First-principles data

Crystal, Symmetry, System, Method, Remark, Calculated band-gap energy [eV], measured
scheelite-type BaWO4, -, -, sX-LDA, -, 6.14, -
Ga2NAs, P3m1, -, HISS, -, 0.00, -
calcite-type ZnCO3, -, -1% biaxial strain in the (11-20) plane, HSE, -, 5.82, -
Ag2HgSnSe4, #121, -, PBEsol+D3, -, 0.00, -
Sr3Ga3Ge2SbO14, P321, +3% biaxial strain in the (0001) plane, HSE, -, 4.81, -
PtGeSi, P-62m, -, optB88-vdW, -, 0.00, -
ordered Cs0.5Rb2.5AuBr2, #12, -1% biaxial strain in the (001) plane, evGW@r2SCAN, -, 6.02, -
Ga2SeS, R3m, +1% biaxial strain in the (0001) plane, rev-vdW-DF2, -, 0.83, -
ordered BiSBr0.5I0.25Cl0.25, #42, -, HSE06+D3, -, 2.24, -
ordered CsRb0.5K0.5S, #115, -, GGA-PBEsol, -, 1.95, -
hexagonal HgO, -, -, M08-SO, -, 5.33, HgO (Pnma): band gap 2.19 eV (photoconductivity)
MgAuP, #129, -, GGA-PBEsol, -, 0.00, -
Pb2GeSiO8, C2/m, on the lattice of Sn2GeSiO8, BEEF-vdW, "doubtful: a control may not isolate what it is meant to, or may not be quite as described", 0.74, -
CaHe2TiF6, Fm-3m, -, PBEsol+U, -, 5.00, -
SrSnS2, #26, -, HSE, -, 0.58, -
ZrIrRhNi, #47, -, DFT-LDA, -, 0.00, -
SO2Cl2, #43, -, HSE06+D3, doubtful: it relaxed to a cell whose proportions differ from the given one's by over 8%, 5.93, -
TaRuFe4, #216, -, GGA-PBEsol, -, 0.00, -
SrMgZn2Ge2, #164, "-2.4% biaxial strain in the (0001) plane, other dimensions held", HSE, -, 0.00, -
cubic antiperovskite Mg3NSb, -, -, HSE, -, 1.39, "Mg3NSb (Pm-3m): smallest direct gap 1.3 eV (film, 295 K, optical absorption onset)"
ordered In0.75Ga0.25As0.25P0.25Sb0.5, #8, "-1.5% biaxial strain in the (001) plane, other dimensions held", HSE, -, 0.19, -
KLiZnO2, #156, -, DD-r2SCANH, -, 4.73, -
ordered Mg0.4Cd0.2Zn0.4Te, #119, -, PBE0-1/3+SOC, -, 3.18, -
SnSiSe3, #148, -, HSE, -, 0.72, -
MgAl2SeS2Te, #1, -, HSE, -, 3.19, -
Ta2Si3C4Ge, I-4m2, -, GGA-PBEsol, -, 0.00, -
TiAl4, #166, -, HSE, -, 0.00, -
Hf2PtS6, #164, +1% uniaxial strain along [11-20], r2SCAN+D3(BJ), -, 1.00, -
La2Ni3Sn, #187, on the lattice of La2Ni3Ge, HISS, -, 0.00, -
NaHS, #11, -, AM05, -, 3.13, -
NbPdPt, #44, on the lattice of NbCoPd, r²SCAN, -, 0.00, -
Ca2TiO4, #139, -, HSE12, -, 3.96, -